Rh<sub>2</sub>CoGeO<sub>6</sub> in #146 by r2SCAN+U (remark: the magnetic order is undecided) → largest atomic moment 2.56 μB, magnetisation 0.34 T, lead of parallel spins over the best other order 0.2 meV per magnetic atom
GaPdEu in #62 by GGA-PBE → net moment 0.00 μB/atom
zinc-blende GaAs in F-43m by r²SCAN → net moment 0.00 μB/atom
3R-WS2 in R3m by r2SCAN+D4 → step in the vacuum level across a free layer 0.00 eV
Al<sub>3</sub>ZnLiP<sub>4</sub> in #42 by r2SCANh → energy of formation -0.70 eV/atom
NiFeO<sub>5</sub>As in #2 by HSE → net moment 0.00 μB/atom
WSn<sub>3</sub>O<sub>6</sub> in #15 by r2SCAN+rVV10 → net moment 0.00 μB/atom
K2MnTe2 in Ibam by GGA-PBE → net moment 0.00 μB/atom
Ba3ZnSb2O9 in P63/mmc by r2SCANh → theoretical least direct gap 4.10 eV, theoretical band gap with spin-orbit coupling 4.10 eV, density 6.70 g/cm³, energy above competing phases -35 meV/atom
BiTl<sub>2</sub>Pd<sub>3</sub>S in #160 by r²SCAN → net moment 0.00 μB/atom
FeTe in #67 by r2SCAN+U+rVV10 → volume 26.5 Å³/atom; vs experiment: FeTe (P63/mmc): volume 17.67 Å³/atom (diffraction)
Lu<sub>4</sub>O<sub>5</sub>S in #164 by GGA-PBE → volume 14.3 Å³/atom
Sb2O3 in Cmc21, no spin by r2SCAN+rVV10 → density 5.63 g/cm³, cohesive energy 4.26 eV/atom; vs experiment: Sb2O3 (phase not stated): density 5.75 g/cm³ (specific gravity of pigment), cohesive energy 4.14 eV per atom (heats of formation)
SrP<sub>2</sub>N<sub>4</sub> in #182 by GGA-PBE → volume 12.7 Å³/atom
NaSbF6 in R-3 by DD-r2SCANH with spin-orbit coupling → theoretical band gap 12.50 eV
CoMn2Cr2O8 in Imm2, transition: Curie by r2SCAN fit to orders → Curie-Weiss temperature by the fit to orders -206 K
V<sub>2</sub>CsOS<sub>2</sub> in #123 by r²SCAN → volume 19.9 Å³/atom
MoCoSi in Pnma by r²SCAN → bulk modulus 250 GPa
Fe<sub>2</sub>Sr<sub>2</sub>O<sub>5</sub> in #46 by GGA-PBE → largest atomic moment 3.52 μB, magnetisation 0.00 T, lead of parallel spins over the best other order -268 meV per magnetic atom; vs experiment: Fe2Sr2O5 (Pnma): ordered moment 4.5 μB (for Fe, 77 K)
Sr3Mn3BiP3 in Fmmm, transition: Néel by r2SCAN linear response → Curie-Weiss temperature by linear response -2933 K
KBiHfS4 in Pmm2 by r²SCAN → energy of formation -1.31 eV/atom
MnNiF<sub>6</sub> in #12 by r2SCAN+U → density 3.85 g/cm³, energy above competing phases 13 meV/atom
BiCaNa in #129 by GGA-PBE → energy of formation -0.59 eV/atom
CoFe<sub>5</sub>B<sub>2</sub> in #140 by r²SCAN → largest atomic moment 2.62 μB, magnetisation 2.07 T, size of the spin polarisation at Fermi level 26 %, lead of parallel spins over the best other order 169 meV per magnetic atom